Simulation summary

- AgY2Sc (space group P4/mmm), fixed MgY2Sc cell: DFT-LDA density of states within about 0.2 eV of the Fermi level 1.699 states/eV per atom, mean Fermi velocity 1.948 10⁵ m/s
- Ga2Sc2AlN5 (space group R3m), P = 9 GPa: TASK computed band gap 1.5 eV
- Ba4SeTe3 (space group Pmmm): r²SCAN computed smallest direct gap 2.016 eV
- Nb3Ag2 (space group Fmmm): GGA-PBEsol (remark: doubtful: it relaxed to a cell whose proportions differ from the given one's by over 8%) volume 17 Å³ per atom
- TaHfInC (space group P-3m1): SCAN formation energy -0.6 eV per atom
- AgYPd2 (space group P4/mmm): PET-OMat-S (machine-learned potential) shear modulus (Hill average) 31.52 GPa, Young's modulus (Hill average) 85.34 GPa, elastic constant C11 117.0 GPa, elastic constant C12 100.6 GPa, elastic constant C13 67.82 GPa, elastic constant C33 170.1 GPa
- Ga4NP2As (space group I-42m), +5.4% shear strain between [110] and [001]: r²SCAN (remark: without LO-TO splitting) highest zone-center phonon frequency 556 cm⁻¹
- In2Al5As4P3 (space group R3m): HSE12 computed smallest direct gap 2.200 eV
- Hg2STe (space group P-4m2), ε_biax = +3% in the (001) plane, all other strains zero: r2SCAN+rVV10 energy relative to the unstrained cell 16.60 meV/atom, mean in-plane stress, positive in tension 2.778 GPa
- MgLaCu2 (space group Fm-3m), +1.2% biaxial strain in the (111) plane: r²SCAN volume 20 Å³ per atom
- Be4Te3O (space group P-43m): GFN1-xTB (tight binding) (remark: without LO-TO splitting) highest zone-center phonon frequency 675 cm⁻¹
- SrIrGe3 (space group Fmm2): GGA-PBEsol density of states within about 0.4 eV of the Fermi level 0.367 states/eV per atom
- La3Zn2 (space group I4/mmm): GGA-PBEsol lowest optical phonon at the zone centre (negative if imaginary) 51.86 cm⁻¹, resistivity from phonons at 300 K (in the basal plane) 65.73 μΩ cm, resistivity from phonons at 300 K (along c) 157.5 μΩ cm, electron-phonon coupling constant λ 0.737, electrons' mean free path at 300 K 2.271 nm
- Ba2SrCaTe4 (space group Cmmm): TASK (remark: doubtful) mean electron effective mass 0.38 electron masses
- ScIn2N3 (space group Immm): PET-OMat-S (machine-learned potential) (remark: without LO-TO splitting) highest zone-center phonon frequency 496 cm⁻¹
- BaIBr (space group Pnma): HSE computed band gap 4.5 eV [measured: optical gap 5.35 eV (exciton peak in VUV luminescence excitation spectrum)]
- Hg7Se6Te (space group R3m), P = 1.5 GPa: r²SCAN change in volume -2.854 %
- InPS3 (space group Immm): r²SCAN (remark: doubtful) hole mass (harmonic mean over directions) 0.882 m_e
- L12 TaCo3, +2.4% (111) biaxial strain: r²SCAN lattice constant a 3.643 Å, density 12.30 g/cm³, mean distance to the nearest neighbour 2.545 Å, shortest distance from Ta to its first shell of neighbours 2.545 Å, longest distance from Ta to its first shell of neighbours 2.607 Å, strain normal to the (111) plane -1.276 % [measured: unstrained TaCo3 (α, Cu3Au type, Pm-3m): a = 3.647 Å (metastable phase, X-ray diffraction), density 12.25 g/cm³ (X-ray density, metastable phase, X-ray diffraction)]
- La2NiN2 (space group I4/mmm): r²SCAN lowest optical phonon at the zone centre (negative if imaginary) 107.2 cm⁻¹
- NiCuTe (space group F-43m): DFT-LDA volume 16 Å³ per atom
- LiNbRhIn (space group F-43m): PBE0 computed smallest direct gap 2.089 eV
- Y3Fe2Zn (space group P4/mmm): DFT-LDA net magnetic moment 0.6 μB per atom
- W3Fe5 (space group P4/mmm), P = 1.5 GPa: EAM (force field) (remark: without LO-TO splitting) highest zone-center phonon frequency 269 cm⁻¹
- Ga3AlNP3 (space group Pmm2): GGA-PBEsol volume 18 Å³ per atom
- Ba3Se2Te (space group P-3m1): DFT-LDA formation energy -2.0 eV per atom
- LaRhF6 (space group R-3): r²SCAN shear modulus (Hill average) 10.88 GPa, Young's modulus (Hill average) 27.02 GPa, elastic constant C11 26.54 GPa, elastic constant C12 4.32 GPa, elastic constant C13 15.88 GPa
- SrLa2PbO6 (space group R-3): SevenNet-l3i5 (machine-learned potential) volume 17 Å³ per atom
- NaTlCu2Te2 (space group P-3m1): GGA-PBEsol (remark: doubtful) mean electronic relative permittivity 12.50, mean lattice thermal conductivity at 300 K 0.868 W/(m K), lattice thermal conductivity across the c axis at 300 K 1.169 W/(m K), lattice thermal conductivity along the c axis at 300 K 0.266 W/(m K), mean lattice thermal conductivity at 300 K with a single isotope of each element 0.872 W/(m K), long-wavelength refractive index (mean over directions) 3.536
- TiNbAl6 (space group C2/m): GGA-PBEsol elastic Debye temperature 656.9 K
- Hf2Si3C4Ge (space group R3m), at 6 GPa: r²SCAN lowest optical phonon at the zone centre (negative if imaginary) 38.88 cm⁻¹
- MoRhAl (space group I4mm): r2SCAN-L volume 14 Å³ per atom